At the PET-OMAD-S (machine-learned potential) level, ZnSnSb2 (I-42d) (+1.2% biaxial strain in the (001) plane) shows a volume per atom of 31.3 Å^3/atom.

At the MS1 level, BaS3Zr (R-3c) shows a volume per atom of 25.4 Å^3/atom.

According to PBEsol, RbLiS (P-6m2) has a volume per atom of 24.3 Å^3/atom. In the lab, RbLiS (P4/nmm) shows a volume of 23.67 Å³/atom (diffraction).

According to HSE06, BrCl2HLi4 (P2/m) has a computed band-gap energy of 5.03 eV.

According to r2SCAN, AuCu2In2 (P3m1) has an electrical resistivity at 300 K of 8.2 μΩ·cm.

At the GFN1-xTB (tight binding) level, MoS5TeW2 (Cm) shows a volume per atom of 17.7 Å^3/atom.

According to r2SCAN, Ga3Ru2Y (P6/mmm) has a phonon-limited basal-plane resistivity at 300 K of 89.24 μΩ·cm, a phonon-induced electrical resistivity in the c direction at 300 K of 54.24 μΩ·cm, an electron-phonon coupling constant λ of 1.038 and a mean free path of electrons at 300 K of 2.688 nm.

At the r2SCAN+SOC level, Na2S3ScSeY (Pm) shows a volume per atom of 22.1 Å^3/atom.

According to HSE06, VPtSi (Pnma) (remark: not the ground state) has a total magnetic moment per atom of 0.41 μ_B/atom.

At the PBEsol+D3 level, Cd3Hg2S5 (R3m) (-2% uniaxial strain along [0001]) shows an energy relative to the unstrained structure of 1.686 meV per atom and a uniaxial stress (tension positive) of -1.076 GPa.

At the r2SCAN level, AsCo2SiY (Fmm2) shows a cell parameter a of 5.592 Å, a b-axis lattice constant of 5.601 Å, a unit-cell parameter c of 9.621 Å, a calculated density of 6.827 g/cm3, a nearest-neighbor distance averaged over all atoms of 2.425 Å and an average distance from Si to its 5 nearest neighbors of 2.303 Å.

According to r2SCAN, Mn2Sn (P4/nmm) (remark: doubtful) has a ΔHf of -0.04 eV per atom.